DFT results

niobium mononitride (NbN) (I4_1md) | DFT-PBEsol | volume 11 Å³ per atom; vs experiment: NbN (Fm-3m): volume 10.52 Å³/atom (diffraction)
Pt2S8SnZr (C2/m) | GFN1-xTB (tight binding) | hole mass (harmonic mean over directions) 0.789 m_e | shear modulus (Hill average) 15.68 GPa | Young's modulus (Hill average) 40.64 GPa | Poisson's ratio (Hill average) 0.296 | longitudinal speed of sound in a polycrystal 2.995 km/s